Calculated properties

crystal	space group	case	theory	remark	result	experiment
tetragonal Co9 La1 Pt2	P4/mbm, tetragonal	-	GGA-PBE	-	computed gap between occupied and unoccupied bands at the sampled k-points (may overestimate the band gap, reported as 0 below 0.1 eV) 0.00 eV	-
Fe2PtPd3Ni2	Amm2	+1.2% uniaxial strain along [010]	GGA-PBEsol	-	maximum first-shell Pd–neighbour separation r<sub>max</sub> 2.774 Å; mean transverse strain ε<sub>trans</sub> -0.464 %	-
TiBiFe2O6	R3	+2.4% uniaxial strain along [1-100], other dimensions held	GGA-PBEsol	not the ground state	DOS within ~0.2 eV of E<sub>F</sub> 0.578 states/eV per atom; near-E<sub>F</sub> spin polarization -99.92 %; largest single-site spin moment (m<sub>max</sub>) 3.489 μB; strain-induced change in total energy 5.162 meV per atom; longitudinal stress in uniaxial tension (+) or compression (−) 5.898 GPa	-
cubic Li3 Te3 Tl1	Pm-3m, cubic	-	PW91	-	DOS within ~0.2 eV of E<sub>F</sub> 0.436 states/eV per atom	-
tetragonal Au3 In3 N2 Sb2	P4mm, tetragonal	at the lattice parameters of Au<sub>3</sub>In<sub>3</sub>N<sub>2</sub>Bi<sub>2</sub>	GGA-PBEsol	-	nearest-neighbor distance averaged over all atoms 2.390 Å; avg. 1NN shell distance (Sb site) 3.392 Å	-
CaCu5-type LaCo<sub>5</sub>	P6/mmm, hexagonal	+1% [1-100] uniaxial strain	GGA-PBEsol	-	net magnetization 1.14 μB per atom	unstrained LaCo5 (CaCu5 type, P6/mmm): saturation moment per atom 1.18 μB
hexagonal ordered NbS<sub>0.5</sub>Se<sub>1.5</sub>	P-6m2, hexagonal	+1% biaxial strain parallel to (0001)	PBE+D3(BJ)	-	lattice strain perpendicular to the (0001) planes -0.476 %	-
trigonal Ba2 S6 Ti1 V1	P-3m1, trigonal	+0.75% biaxial strain parallel to (11-20)	DFT-LDA	-	strain-induced change in total energy 0.887 meV per atom; average in-plane stress (tensile positive) 0.964 GPa	-
γ-Mg<sub>2</sub>SiO<sub>4</sub>	-	-	PBE0	-	computed lowest direct bandgap 7.398 eV	Mg2SiO4 (forsterite, olivine, Pnma): band gap 8.8 eV (approximate)
cubic ordered K<sub>0.5</sub>Na<sub>0.5</sub>ZnF<sub>3</sub>	Fm-3m, cubic	-1.5% [001] uniaxial strain	GGA-PBE	-	ρ 3.732 g/cm3; nearest-neighbor distance averaged over all atoms 2.206 Å; smallest first-neighbour distance of potassium 2.881 Å; maximum first-shell K–neighbour separation r<sub>max</sub> 2.909 Å; mean transverse strain ε<sub>trans</sub> 0.420 %	-
rhombohedral Ca1 Mg1 O8 Pt3	R3m, rhombohedral	-	GGA-PBE	-	ρ 7.758 g/cm3; nearest-neighbor distance averaged over all atoms 2.071 Å; unit-cell edge length a 6.211 Å; unit-cell parameter c 14.95 Å; ⟨d<sub>NN</sub>⟩ (Mg site, 6-fold coordination) 2.230 Å	-
2H-ScCuO<sub>2</sub>	-	+0.8% biaxial strain parallel to (0001)	GGA-PBE	-	strain-induced change in total energy 0.923 meV per atom; average in-plane stress (tensile positive) 1.686 GPa	-
cubic SrWO<sub>3</sub>	-	-	PET-OMAD-S (machine-learned potential)	without LO-TO splitting	maximum zone-center phonon frequency (no LO-TO splitting) 662 cm⁻¹	-
β-HgS	F-43m, cubic	-	HSE06 hybrid DFT	-	computed lowest direct bandgap 0.423 eV	HgS (F-43m): optical gap 0.54 eV (film, absorption edge from transmission and reflection)
cubic BaZrO3	Pm-3m	-	GGA-PBE	-	min. optical phonon freq. at Γ (imag. as negative) 92.74 cm⁻¹; mean clamped-ion dielectric constant 4.850; polarization-averaged long-wavelength refractive index 2.202; birefringence (n<sub>e</sub> − n<sub>o</sub>) 0.000	electronic permittivity 4
LiScBr4	Cmmm	-	DFT-LDA	-	computed band gap 1.92 eV	-
monoclinic B3 Ba1 Li1 S6	Cc, monoclinic	+1% biaxial strain parallel to (001)	GGA-PBE	-	computed band gap 2.81 eV	-
rhombohedral Ge4 Si3	R3m, rhombohedral	-3.6% biaxial strain parallel to (0001)	Tersoff (force field)	-	strain-induced change in total energy 36.15 meV per atom; average in-plane stress (tensile positive) -7.845 GPa	-
monoclinic Ge1 Nb1 Si3 Ti1	C2, monoclinic	-	PET-MAD-S 1.6 (machine-learned potential)	-	min. optical phonon freq. at Γ (imag. as negative) 151.9 cm⁻¹	-
WMoS2Se2	P3m1	-	HSE06 hybrid DFT	-	computed lowest direct bandgap 2.027 eV	WMoS2Se2 (alloy, P63/mmc): optical gap 1.74 eV (nanostructure, UV-Vis absorbance)
tetragonal Al1 Ru2 Ti1	P4/mmm, tetragonal	+2% [001] uniaxial strain	GGA-PBEsol	-	cell volume per atom 13.8 Å^3/atom	-
Na2NbOsO6	R-3	-	MACE-MPA-0 (machine-learned potential)	-	single-crystal elastic constant C44 45.22 GPa	-
tetragonal Co4 Fe5 Pd1	P4/mmm, tetragonal	-	GGA-PBE	-	unit-cell edge length a 2.797 Å; unit-cell parameter c 15.29 Å; ρ 8.621 g/cm3; nearest-neighbor distance averaged over all atoms 2.476 Å; smallest first-neighbour distance of palladium 2.690 Å; maximum first-shell Pd–neighbour separation r<sub>max</sub> 2.797 Å	-
monoclinic Ga2 In3 N6 Sc1	C2/m, monoclinic	+1% [001] uniaxial strain	r2SCAN meta-GGA	-	computed lowest direct bandgap 1.885 eV	-